First-principles data

When trisodium yttrium hexafluoride in #146 is calculated with DFT-r2SCAN, the mean atomic volume is 14.4 A^3/atom. We ran r²SCAN+rVV10 on Ta₂Co in #140 and found that its E_f is -0.18 eV/atom. We ran DFT-r2SCAN on Li₂PdZnGa₂ in #164 and found that its mass per unit volume is 6.45 g/cm3, its energy above the convex hull of competing phases is 61 meV per atom, its atomization energy per atom is 2.81 eV/atom and its N(E_F) is 0.26 per eV per atom. We ran DFT-PBEsol on CaZn₂Ge₂ in #139 and found that its mean atomic volume is 18.8 A^3/atom. Experimentally, it has a volume of 19.23 Å³/atom (diffraction). When NbNi₆Al in #194 is calculated with DFT-r2SCAN, the electron group velocity at the Fermi surface is 4.31 10⁵ m/s. We ran DFT-HSE06 on TbOBr in #166 (remark: 4f levels left out) and found that its calculated E_g^dir is 5.34 eV. When LiHg₂In in #123 is calculated with r²SCAN+rVV10, the integrated solar absorptance A_sol of an optically flat surface is 15 %, the Q_LSP (−ε′/ε″) at 532 nm is 2.05, the reflectivity at 532 nm is 84 %, the visible light transmission (VLT) at 10 nm film thickness is 18 %, the polarised reflectance contrast ΔR at 532 nm is 7 points and the E_p,mid/E_p,max of the three principal plasma energies is 0.91. When ScMgCu₂ in #225 is calculated with DFT-PBEsol, the magnetization M is 0.00 μB/atom. We ran DFT-HSE06 on HgTeO₄ in #13 and found that its calculated bandgap is 2.26 eV. When AlSi₃C₃N in #20 is calculated with DFT-HSE06, the calculated bandgap is 2.36 eV. We ran DFT-r2SCAN on CsRbHfCl₆ in #216 and found that its magnetization M is 0.00 μB/atom. When GeBr2 in P-3m1 is calculated with the Bethe-Salpeter equation (on r²SCAN's bands), the E_b^BSE (lowest singlet exciton) is 0.173 eV.